compound  space group  system  measured  method  atomic volume [Å3/atom]
tetragonal ordered SrHf0.5Ti0.5O3  P4/mmm  under 10 GPa pressure  -  PBEsol  12.2
monoclinic ordered NiSi0.25Ge0.75  Pm  biaxial ε_∥ = -2%, (001) plane  -  PBE  13.1
orthorhombic AlB5P6  Amm2  under 6 GPa pressure  -  r2SCAN+rVV10  15.0
CdI2-type SiS2  P-3m1  -  SiS2 (I-42d): volume = 21.34 Å³/atom (diffraction)  optB88-vdW  18.4
hexagonal MnSe (manganese selenide)  P63/mmc  biaxial ε_∥ = +1.5%, (10-10) plane  unstrained MnSe (P63mc): volume = 24.70 Å³/atom (diffraction)  PBE  19.4
monoclinic HfSeTe  P2/m  -  -  MACE-MPA-0+D3(BJ) (machine-learned potential)  27.0
trigonal Cd2HgSeTe2  P3m1  -  -  WC  32.6
tetragonal ordered ZrSi0.5Ge0.5O4  I-4  -  -  MACE-MPA-0+D3(BJ) (machine-learned potential)  10.4
monoclinic RuCo2PdSi8  P2/m  -  -  MACE-MPA-0 (machine-learned potential)  14.3
anatase (titanium dioxide)  -  biaxial ε_∥ = +2%, (001) plane  unstrained TiO2 (I41/amd): volume = 11.17 Å³/atom (diffraction)  GFN1-xTB (tight binding)  10.3
cubic MgAl  Fd-3m  -  -  MACE-MPA-0 (machine-learned potential)  19.5
tetragonal Pb3ZrNb2O9  P4mm  ε_[001] = +0.8%, uniaxial  -  PBEsol  13.7